Within RS-DDH, Mo at the Al position (MoAl) in B3 aluminum monophosphide (substituted fraction x = 1/27) (remark: doubtful) is found to have a calculated largest E$_g$ near the Fermi energy of 0.961 eV, a calculated highest occupied to lowest unoccupied eigenvalue gap of 0.961 eV and a total spin moment per cell of 1 Bohr magnetons. Experiment gives undoped AlP (F-43m) a band gap of 2.45 eV (300 K, indirect absorption edge).
2H-moly disulfide was studied in LDA, where its calculated largest E$_g$ near the Fermi energy equals 0.820 eV and its calculated highest occupied to lowest unoccupied eigenvalue gap equals 0.820 eV.
Within PBEsol, N at the P position (NP) (site 1 of 5) in Ga$_5$AlP$_5$As (P3m1, trigonal) (substituted fraction x = 1/15) is found to have a calculated largest E$_g$ near the Fermi energy of 0.220 eV and a calculated highest occupied to lowest unoccupied eigenvalue gap of 0.220 eV.
Within HSE06, Al substituting for Ga (site 3 of 3) in InGa5Sb6 (P-4m2) (1 in 10) is found to have a calculated largest E$_g$ near the Fermi energy of 0.693 eV and a calculated highest occupied to lowest unoccupied eigenvalue gap of 0.693 eV.
A neutral Al-site vacancy (VAl) (next to 2 As and 2 Sb) in Ga$_5$Al$_3$As$_2$Sb$_6$ (Pm, monoclinic) (32 atoms per supercell) was studied in HSE06, where its calculated largest E$_g$ near the Fermi energy equals 0.216 eV and its calculated highest occupied to lowest unoccupied eigenvalue gap equals 0.000 eV.
Within MGGAC, BeY$_3$CrS$_7$ (P6$_3$, hexagonal) (remark: not the ground state) is found to have a calculated largest E$_g$ near the Fermi energy of 1.534 eV and a calculated highest occupied to lowest unoccupied eigenvalue gap of 1.534 eV.
Within MS0, Ga substituting for Zn in Cs2ZnSi (Cmcm) (1 in 8) is found to have a calculated largest E$_g$ near the Fermi energy of 0.541 eV and a calculated highest occupied to lowest unoccupied eigenvalue gap of 0.000 eV.
Within DD-RSH-CAM, S at the Cl position (SCl) (site 2 of 4) in AgCl (silver monochloride) (R3m, rhombohedral) (substituted fraction x = 1/16) is found to have a calculated largest E$_g$ near the Fermi energy of 2.163 eV, a calculated highest occupied to lowest unoccupied eigenvalue gap of 0.000 eV and a max. atomic spin moment m$_s$ of 0.384 Bohr magnetons. In experiments on undoped AgCl (rock-salt, Fm-3m), the band gap is 3.2 eV (300 K, indirect).